First-principles data

- Zn3In2Se6 (R3), +0.75% uniaxial strain along [11-20]: r2SCAN mean atomic volume 25.8 Å^3/atom
- Al6Te7Se (Pm), at 2 GPa: rev-vdW-DF2 mean atomic volume 25.1 Å^3/atom
- Mg4SSe2Te (C2): PET-OMat-S (machine-learned potential) mean atomic volume 27.6 Å^3/atom
- MnFe3 (P4/mmm): PBEsol mean atomic volume 10.7 Å^3/atom
- IrMoO5 (Pmma): r2SCAN mean atomic volume 11.4 Å^3/atom
- CrNi2Al3 (P4/mmm), +2% biaxial strain in the (001) plane: MACE-MPA-0 (machine-learned potential) (remark: not the ground state) mean atomic volume 12.7 Å^3/atom
- NiRhTe (F-43m): PBEsol mean atomic volume 17.3 Å^3/atom
- Sc6Zn5Al (Cmmm): PBEsol mean atomic volume 18.2 Å^3/atom
- W2Pt2AlCu (P21/m), -3% biaxial strain in the (001) plane: PET-OMAD-S (machine-learned potential) mean atomic volume 14.1 Å^3/atom
- Ti6W5Al (Immm), -3% uniaxial strain along [100]: PBEsol mean atomic volume 15.5 Å^3/atom
- Fe3Se4 (C2/m), -2% uniaxial strain along [100]: PBEsol mean atomic volume 15.0 Å^3/atom [experiment: unstrained Fe3Se4 (C2/m): volume 17.70 Å³/atom (diffraction)]
- SrLa2Al2Ge4 (P-1), P-1 order: r2SCAN mean atomic volume 23.5 Å^3/atom
- Ba2GaNbO6 (P4/mmm), -1.6% uniaxial strain along [100]: r²SCAN+D3(BJ)-ATM mean atomic volume 13.1 Å^3/atom
- C6H18BGaO (P21/c), at 1 GPa: optB88-vdW mean atomic volume 8.0 Å^3/atom [experiment: C6H18BGaO (P21/c) at ambient pressure: volume 9.26 Å³/atom (190 K, diffraction)]
- La2AsSe (Fmmm): r2SCAN mean atomic volume 29.1 Å^3/atom
- KBiF6 (R-3): BLYP+U mean atomic volume 18.0 Å^3/atom [experiment: KBiF6 (P-4c2): volume 17.33 Å³/atom (diffraction)]